First-principles data

Formula, Space group, measured, Functional, Remark, Enthalpy of formation [eV per atom]
MoZrSi2, P2_1/m, -, MS-PBEl, -, -0.49
PbCsCl3, Cmcm, -, r2SCAN meta-GGA, -, -1.78
PNO, P3_2, "PNO (alloy, I-42d): formation enthalpy -371.7 kJ/mol (298 K, high-temperature solution calorimetry in sodium molybdate melt)", DFT-LDA, -, -1.42
TiW4C5, P-6m2, -, HSE06 hybrid DFT, doubtful: it includes the strain energy of another functional's geometry, -0.21
NiZnP, F-43m, -, r2SCAN meta-GGA, -, -0.20
Sn3Mn4Y2Si, Amm2, -, SevenNet-l3i5 (machine-learned potential), not the ground state, -0.32
In5AsSb4, R3m, -, DFT-LDA, -, -0.12
Ge5SSe3Te, I4mm, -, vdW-DF-cx, -, -0.30
TiRh2Al, I4/mmm, -, r2SCAN meta-GGA, -, -1.08
AgLaMg4, P4/mmm, -, GGA-PBEsol, -, -0.12
PbSnBa2O6, C2/m, -, vdW-DF-cx, -, -2.19
Au3Si, Pmmm, -, GGA-PBEsol, -, 0.06
SnSc2CaO6, R3, -, r2SCAN meta-GGA, -, -3.13
InSbS3, Cmc2_1, -, r2SCAN+D3(BJ)-ATM, -, -0.55
Ag2GeSSe2, Imm2, -, HSE06 hybrid DFT, -, -0.24
PbCaSe2, P4/mmm, -, RPA@r2SCAN, -, -1.45
Ga2Y2ScN5, R3m, -, vdW-DF2, doubtful: it includes the strain energy of another functional's geometry, -1.21
AgPt7, Fm-3m, -, HSE06 hybrid DFT, -, -0.03
BaHfSb2O8, P-3m1, -, SevenNet-0 (machine-learned potential), -, -2.11
SbSBr, P3m1, -, HSE06+D3(BJ), doubtful: it includes the strain energy of another functional's geometry, -0.51
RbNa2BiBr6, R3, -, r2SCAN meta-GGA, -, -1.57
BaSr2BN3, P4/mmm, -, rSCAN, -, -0.98
AuK4RbSb2, R-3m, -, SevenNet-0+D3(BJ) (machine-learned potential), -, -0.48
BaY2O2, I4/mmm, -, DFT-LDA, -, -2.54
Y2Pd4SnSi3, Amm2, -, HSE06 hybrid DFT, -, -1.00
Ag2KSbCl6, R-3, -, optB86b-vdW, doubtful: it includes the strain energy of another functional's geometry, -1.05
AlTi, Pnma, AlTi (P4/mmm): formation enthalpy -72.81 kJ/mol, BEEF-vdW, -, -0.39
InPt5Ge, P4/mmm, -, r2SCAN meta-GGA, -, -0.45
MgCd3Zr4Zn4, I4mm, -, r2SCAN+SOC, -, -0.13
InZnSc, F-43m, -, HSE06 hybrid DFT, -, -0.36
SnGeO4, Pmmm, -, WC, doubtful: it includes the strain energy of another functional's geometry, -1.66
Al2Cd2ZnTe6, P1, -, r2SCAN meta-GGA, -, -0.55